## Zn4S3Te (R3m), at 6 GPa
DFT (r2SCAN) results
calculated min. direct gap: 0.875 eV

## scheelite strontium tungstate
M05 results
calculated min. direct gap: 7.175 eV

## C8H6BrN3O2 (P-1), -2.4% biaxial strain in the (001) plane
HSE06+D3(BJ) results
calculated min. direct gap: 4.063 eV

## C4HClN2S2 (P21/c)
PBEsol+D3(BJ) results
calculated min. direct gap: 1.594 eV

## K2NiF4-type calcium orthogermanate, (001) plane strained biaxially by -0.75%
DFT (PBEsol) results
calculated min. direct gap: 3.853 eV

## C7Br5N (Pc)
r²SCAN+D3(BJ) results
calculated min. direct gap: 3.043 eV

## nitrogen (R-3c)
DSH results
calculated min. direct gap: 15.04 eV
experiment: N2 (Pa-3): optical gap = 8.5 eV (film, 6 K, VUV absorption)

## ordered SnS0.75Te0.25 (Amm2), (100) plane strained biaxially by +1.6%
hybrid DFT (HSE06) results
calculated min. direct gap: 0.202 eV

## niobium pentoxide (Pnma)
LC-ωPBE results
calculated min. direct gap: 9.949 eV
median ħω of optical transitions: 14.80 eV
experiment: Nb2O5 (orthorhombic T-phase, Pbam): band gap = 3.42 eV (powder, UV-vis spectroscopy)

## ordered Cd0.5Mg0.5S0.25Se0.75 (P3m1)
r²SCAN0 results
calculated min. direct gap: 3.281 eV

## AgGa2PSe2 (I-4m2), +1% biaxial strain in the (001) plane, other dimensions held
HSEsol results
calculated min. direct gap: 1.101 eV

## 1T-titanium disulfide
HSE06+D3(BJ) results
calculated min. direct gap: 1.155 eV

## tausonite (strontium titanate)
GW (G0W0 from PBE) results
calculated min. direct gap: 3.676 eV
experiment: smallest direct gap = 3.75 eV (cubic perovskite, Γ-Γ)

## SnZnTe2 (P3m1)
HSE06+D3(BJ) results
calculated min. direct gap: 0.553 eV

## MgAgAlSe3 (Cm), -3% uniaxial strain along [010]
evGW0@r²SCAN results
calculated min. direct gap: 2.383 eV

## arsenic telluride (Pnma)
DFT (LDA) results
remark: doubtful
calculated min. direct gap: 0.434 eV
experiment: As2Te3 (C2/m): band gap = 0.43 eV

## chalcopyrite zinc silicon phosphide
hybrid DFT (HSE06) results
calculated min. direct gap: 2.006 eV
experiment: smallest direct gap = 3.03 eV (80 K, thermoreflection)

## Bi2S3 (Pccn), +2.4% biaxial strain in the (001) plane
revTPSS results
calculated min. direct gap: 1.896 eV
experiment: Bi2S3 (Pnma): smallest direct gap = 1.7 eV (electrodeposited film)

## tellurium (P3121)
r²SCAN+D3(BJ) results
calculated min. direct gap: 0.316 eV
experiment: band gap = 0.33 eV

## ordered K1.5Na0.5AuSb (Pm)
hybrid DFT (HSE06) results
calculated min. direct gap: 1.426 eV
reciprocal of the direction-averaged inverse hole effective mass: 0.917 mₑ

## C3H5NSe2 (P-1)
HSE06+D3(BJ) results
calculated min. direct gap: 3.612 eV
reciprocal of the direction-averaged inverse hole effective mass: 1.458 mₑ

## ScZn3AlO6 (R3m), -2.25% biaxial strain in the (11-20) plane
hybrid DFT (HSE06) results
calculated min. direct gap: 3.908 eV
total energy per atom referenced to zero strain: 10.05 meV/atom
average of the two in-plane principal stresses (tension taken as positive): -6.082 GPa

## ordered Mg0.75Zn0.25S0.75Te0.25 (Pm)
DFT (LDA) results
calculated min. direct gap: 1.797 eV

## Ga3Al5As8 (Cm), Cm order with 50% unlike pairs
HSE06@PBE results
calculated min. direct gap: 1.801 eV

## C22H14 (P-1), at 2 GPa
HSE06+D3 results
calculated min. direct gap: 0.956 eV
experiment: C22H14 (P-1) at ambient pressure: optical gap = 1.84 eV (single crystal, 20 K, transmission EELS)

## C14H6Br2O2 (P-1), at a pressure of 2 GPa
r²SCANh results
calculated min. direct gap: 1.850 eV

## MgAl2P2 (P63/mmc), using the MgIn2P2 cell parameters
hybrid DFT (HSE06) results
calculated min. direct gap: 1.741 eV

## ordered Sn0.5Ge2Si0.5N4 (Pm), sheared by +5.4% between the [100] and [010] axes
HSE06@PBE results
calculated min. direct gap: 3.337 eV

## Rb2CaZn2S4 (C2/m)
hybrid DFT (HSE06) results
calculated min. direct gap: 3.633 eV

## C18H10Te4 (P-1)
DFT (LDA) results
remark: doubtful: the cell isn't fully relaxed
calculated min. direct gap: 0.101 eV

## ordered Ba0.25Sr0.75O2 (Pmm2), sheared by +3.38% between the [001] and [100] axes
DD-r²SCANH results
calculated min. direct gap: 6.473 eV
median ħω of optical transitions: 13.61 eV

## SrO (P63/mmc), +2% biaxial strain in the (11-20) plane
hybrid DFT (HSE06) results
calculated min. direct gap: 4.404 eV
median ħω of optical transitions: 10.27 eV
total energy per atom referenced to zero strain: 7.789 meV/atom
average of the two in-plane principal stresses (tension taken as positive): 3.772 GPa
experiment: unstrained SrO (phase not stated): smallest direct gap = 5.79 eV (2 K, at X)